optB88-vdW predicts that TiRb2F5 (space group Immm, orthorhombic) has a magnetization M of 0.12 μB per atom. DFT-HSE06 predicts that GaNiFeMn (space group F-43m, cubic) has a magnetization M of 1.83 μB per atom. In experiments on it, the saturation moment per atom is 0.8625 μB (5 K, SQUID magnetometry). DFT-r2SCAN gives a (100) film of Sc2Ni2In (about 7 Å thick (on the ordered crystal's own axes), with Fe for the outermost Ni) a magnetization M of 0.36 μB per atom. r2SCAN+rVV10 gives CoIr2Sc3(010) surface (space group Cmmm, orthorhombic) (film thickness 13.4 Å) a magnetization M of 0.12 μB per atom. vdW-DF-C09 gives a film, in (10-10) orientation, of SnCo (thickness ~10 Å, Si replacing the outermost Sn atoms) a magnetization M of 0.11 μB per atom. AM05 gives V2TaN(001) surface (space group C2/m, monoclinic) (film thickness 8.4 Å) a magnetization M of 0.26 μB per atom. DFT-PBEsol gives CoFe7Mn2 (space group P1, triclinic) a magnetization M of 1.87 μB per atom. DFT-r2SCAN predicts that MoTiV2O8(001) surface (space group Immm, orthorhombic) (film thickness 9.8 Å) (remark: doubtful: the cell may not be fully relaxed) has a magnetization M of 0.32 μB per atom. DFT-HSE06 predicts that VFrTe2 (space group C2/c, monoclinic) has a magnetization M of 0.50 μB per atom. DFT-PBEsol predicts that Al2GdSi2 (space group P-3m1, trigonal) has a magnetization M of 1.40 μB per atom. DFT-PBEsol gives Al2PtRh2IrMn2 (space group P-4m2, tetragonal) a magnetization M of 1.11 μB per atom. DFT-r2SCAN predicts that a (11-20) film of Ni3GeSi (about 8 Å thick (on the ordered crystal's own axes), with V for the outermost Ge) has a magnetization M of 0.18 μB per atom. DFT-r2SCAN gives the (010) surface of Zr2CoS4 (space group Cm) (3.6 Å film) a magnetization M of 0.14 μB per atom. DFT-HSE06 predicts that RuNaRb2F6 (space group Fm-3m, cubic) has a magnetization M of 0.10 μB per atom. MS1 gives AgFeRh4Al2 (space group P4/mmm) a magnetization M of 0.58 μB per atom. DFT-PBEsol gives FeMn7B8 (space group Cm, monoclinic) a magnetization M of 0.88 μB per atom. GAM gives CoPd (space group R-3m) a magnetization M of 1.06 μB per atom. Experiment gives CoPd (alloy, Fm-3m) a saturation moment per atom of 1.165 μB (magnetic induction). DFT-r2SCAN gives Ag14NiCo (space group Cmmm, orthorhombic) a magnetization M of 0.12 μB per atom. DFT-r2SCAN predicts that CuCo3Pt2Ti2 (space group Pm, monoclinic) has a magnetization M of 0.45 μB per atom. DFT-PBEsol predicts that MnFe2GeN(100) surface (space group I4/mcm, tetragonal) (film thickness 5.1 Å) (remark: not the ground state; doubtful) has a magnetization M of 0.91 μB per atom. DFT-HSE06 predicts that TiCr3Te8 (space group R-3m) has a magnetization M of 0.69 μB per atom. DFT-r2SCAN predicts that IrCaO3(0001) surface (space group R-3, rhombohedral) (film thickness 19.4 Å) has a magnetization M of 0.20 μB per atom. DFT-r2SCAN gives SnAuU (space group P63/mmc, hexagonal) a magnetization M of 1.03 μB per atom. DFT-PBEsol gives Au5Co(110) surface (space group P4/mmm, tetragonal) (film thickness 8.1 Å) a magnetization M of 0.30 μB per atom. BEEF-vdW gives the (110) surface of ZrTi2Fe3 (space group P4/mmm) (6.3 Å film) (remark: doubtful) a magnetization M of 0.27 μB per atom. TASK predicts that AgV2O6(110) surface (space group P-1, triclinic) (film thickness 9.9 Å) has a magnetization M of 0.11 μB per atom. SCAN+rVV10 gives ZnNi3Co3Ru (space group Fmm2, orthorhombic) a magnetization M of 1.00 μB per atom. BEEF-vdW gives CoCu2Ca2O2S2 (space group I4/mmm, tetragonal) (remark: doubtful) a magnetization M of 0.14 μB per atom. DFT-PBEsol gives Ba2VSe3S (space group P21) a magnetization M of 0.14 μB per atom. DFT-HSE06 predicts that RhNiCoPdO6 (space group R3, rhombohedral) has a magnetization M of 0.20 μB per atom. DFT-HSE06 predicts that CuPt3Mn(001) surface (space group Cmcm, orthorhombic) (film thickness 5.8 Å) (remark: not the ground state) has a magnetization M of 1.07 μB per atom. DFT-r2SCAN gives Co3Rh2(10-11) surface (space group R-3m, rhombohedral) (film thickness 6.7 Å) a magnetization M of 1.59 μB per atom.